Calculated properties

Pt3Ni5 (R3m), no spin | r2SCAN meta-GGA | atomic volume 12.6 Å³ per atom
Ga2Te5 (C2/m) | r2SCAN meta-GGA | near-Fermi-level density of states (DOS, window half-width ≈ 0.2 eV) 0.432 states/eV per atom
NbVB2 (P21/m), P21/m order with 40% unlike pairs | PET-OMat-S (machine-learned potential) | E − E(Amm2 ordering) 0.835 meV per atom
Ti3Ni3PtBi4 (Cm) | r2SCAN meta-GGA | atomic volume 20.4 Å³ per atom
Lu2Co3NiSi4 (C222) | PET-OMat-S (machine-learned potential) | atomic volume 14.3 Å³ per atom
mu-Ta7Co6, +0.5% biaxial strain in the (0001) plane | DFT (PBEsol) | atomic volume 13.9 Å³ per atom
Y2Co2CIn2 (C2/m), at 10 GPa | r2SCAN meta-GGA | atomic volume 17.1 Å³ per atom
Fe9CoPt2 (C2/m), +1.5% biaxial strain in the (001) plane | DFT (PBEsol) | near-Fermi-level density of states (DOS, window half-width ≈ 0.4 eV) 0.842 states/eV per atom | electron spin polarization in an energy window around EF -49.77 % | largest single-site spin moment (m_max) 2.727 Bohr magnetons | strain energy 6.096 meV per atom | half-trace of the in-plane stress tensor (compression negative) 5.247 GPa
CsNaBr2 (P4/nmm), +1.5% biaxial strain in the (001) plane | DFT (PBEsol) | electron effective mass 0.36 m₀
In2Al2PSb3 (P-4m2) | PET-OMat-S (machine-learned potential) | heat of formation -0.14 eV atom⁻¹
Zn2In2As2SeS (Pm), +3.38% shear strain between [100] and [010] | r2SCAN meta-GGA | median of the optical transition energies 4.686 eV | strain energy 1.634 meV per atom | shear stress 0.614 GPa
MgZnIn (C2/m) | DFT (PBEsol) | atomic volume 20.4 Å³ per atom
Hf3ZrSe3Te5 (P3m1), at 4 GPa | r2SCAN+rVV10 | near-Fermi-level density of states (DOS, window half-width ≈ 0.4 eV) 0.221 states/eV per atom
BePb4S3Se2 (I4/mmm) | PET-OMAD-S (machine-learned potential) (remark: without LO-TO splitting) | highest-frequency Γ mode without LO–TO splitting 682 cm^-1
W5Al (C2/m) | HSE06 hybrid DFT | heat of formation 0.04 eV atom⁻¹
Ba3SrTa2O9 (P63/m), at 6 GPa | HSE06 hybrid DFT | length of lattice vector a 5.997 Å | c 15.04 Å | ρ_calc 7.130 g/cm^3 | average nearest-neighbor distance ⟨dNN⟩ 2.112 Å | distance from oxygen to the closest atom in its first coordination shell 1.880 Å | longest O–X distance (X = first-shell neighbor) 2.115 Å [expt.: Ba3SrTa2O9 (P63/m) at ambient pressure: a = 6.078, c = 15.336 Å (diffraction)]
LiBa4Ta3O12 (Im-3m) | DD-r2SCANH | theoretical energy gap 5.13 eV
BaCu2GeS4 (I-42m) | HSE06 hybrid DFT | ρ_calc 4.451 g/cm^3 | average nearest-neighbor distance ⟨dNN⟩ 2.379 Å | length of lattice vector a 6.399 Å | c 8.479 Å | average distance from the Ba site to its 4 nearest neighbors 3.078 Å [expt.: BaCu2GeS4 (trigonal): density = 4.43 g/cm³ (from lattice parameters, X-ray)]
SnInBiTe4, atomically thin sheet, +2% uniaxial strain along a shortest lattice vector | DFT (PBEsol) | average nearest-neighbor distance ⟨dNN⟩ 2.969 Å | height difference Δz between the highest and lowest atoms 10.78 Å | distance from bismuth to the closest atom in its first coordination shell 2.999 Å | longest Bi–X distance (X = first-shell neighbor) 3.251 Å | lateral strain ε_lat (in-plane) -0.640 %
Sn2SSe (P-4m2) | r2SCAN meta-GGA | atomic volume 28.2 Å³ per atom
SbAs3Se6 (P2_1/m) | GW (G0W0@HSE06) | theoretical min. direct gap 1.192 eV
PtPd2NiGe4 (Pm), +3% uniaxial strain along [001] | HSE06 hybrid DFT | theoretical energy gap 0.00 eV
Gd4SnPTe2 (Imma), C2/m order with 62% unlike pairs | DFT (PBEsol) | heat of formation -1.29 eV atom⁻¹
C32H16B2Co2O8 (P-1) | HSE06 hybrid DFT | theoretical min. direct gap 2.717 eV
HfMoS2Te2 (P-6m2) | optPBE-vdW | heat of formation -0.65 eV atom⁻¹
K5CoSeO2 (P4/mmm) | LDA+U | largest single-site spin moment (m_max) 1.794 Bohr magnetons
CaTiP2O8 (C2/m), +2.4% biaxial strain in the (100) plane | CAM-B3LYP | theoretical min. direct gap 7.238 eV | median of the optical transition energies 15.43 eV
CdZrF6 (P-31c), -0.5% biaxial strain in the (0001) plane | HSE06 hybrid DFT | theoretical min. direct gap 8.132 eV
URuGa5 (P4/mmm) | DFT (PBEsol) (remark: not the ground state) | ρ_calc 9.325 g/cm^3 | average nearest-neighbor distance ⟨dNN⟩ 2.639 Å | length of lattice vector a 4.286 Å | c 6.668 Å | average distance from the Ru site to its 8 nearest neighbors 2.520 Å [expt.: c = 6.8 Å (HoGa5Co type)]
Ti6MoAl5 (Cmmm) | WC | near-Fermi-level density of states (DOS, window half-width ≈ 0.4 eV) 0.938 states/eV per atom
Pd9AuSn2 (P-3m1) | MACE-MPA-0 (machine-learned potential) | heat of formation -0.33 eV atom⁻¹
PuNi5 (P6/mmm) | PBEsol+SOC (remark: doubtful) | near-Fermi-level density of states (DOS, window half-width ≈ 0.2 eV) 2.381 states/eV per atom | largest single-site spin moment (m_max) 0.264 Bohr magnetons | maximum magnitude of the site-projected orbital moment 0.845 Bohr magnetons